Calculated properties

Ru / GGA-PBEsol / volume per atom 13.3 Å3/atom; vs expt.: volume 13.55 Å³/atom (diffraction)
Rb2NaLiS2 [P-4m2] / GGA-PBEsol / frequency of the lowest Γ-point optical mode (negative values denote imaginary frequencies) 64.92 1/cm / average high-frequency dielectric constant 3.755 / directionally averaged long-wavelength refractive index 1.938 / Δn (ne − no) -0.012
Be2SiCN4 [I212121] / r²SCAN / CBM effective mass 0.81 mₑ
SrCaAu2Ga2 [P-3m1, #164], under uniaxial strain of +1.5% in the [1-100] direction / HISS / volume per atom 23.5 Å3/atom
Ba2YAg5S6 [C2/m], -0.5% biaxial strain in the (010) plane / HSE / computed smallest direct gap 2.291 eV
Mo2SiP [P4mm, #99] / HSE / enthalpy of formation -0.48 eV atom⁻¹
Mg6CuAl [Amm2] / GGA-PBEsol / volume per atom 19.5 Å3/atom
CsBa2F5 [I4/mmm] / HISS / computed bandgap energy 8.85 eV
Hf3S2SeTe3 [R3, #146] / r2SCAN+rVV10 / enthalpy of formation -1.36 eV atom⁻¹
Fe8Sb3As [I4mm] / SevenNet-l3i5 (machine-learned potential) / volume per atom 15.2 Å3/atom
TiP-type ZrAs / HSE12 / computed bandgap energy 0.00 eV; vs expt.: band gap 0 eV (metallic, no gap)
Cs2AgCl7 [I4/mmm, #139], under uniaxial strain of +1.6% in the [001] direction / r²SCAN / E_strained − E_unstrained 0.858 meV/atom / uniaxial stress σ (positive in tension) 0.530 GPa
27R-SiC, uniaxial [1-100] strain of +3%, laterally clamped / SOGGA / E_strained − E_unstrained 13.74 meV/atom / uniaxial stress σ (positive in tension) 14.06 GPa
In2Al2AsBi3 [R3m, #160] / GGA-PBEsol / bulk modulus B0 43 GPa
Sc2AlN3 [C2/m, #12] / GW (G0W0 from PBE) / computed smallest direct gap 2.324 eV
GeSi7 [R3, #146] / r²SCAN (remark: metallic, and in good metals electrons carry most of the heat; the lattice part leaves out scattering by electrons, so may be too high) / frequency of the lowest Γ-point optical mode (negative values denote imaginary frequencies) 141.0 1/cm / mean κ_lat (T = 300 K) 21.81 W/(m K) / phonon thermal conductivity perpendicular to the c-axis at 300 K 21.22 W/(m K) / lattice thermal conductivity parallel to c (300 K) 23.00 W/(m K) / mean κ_lat of the monoisotopic crystal at T = 300 K 23.18 W/(m K)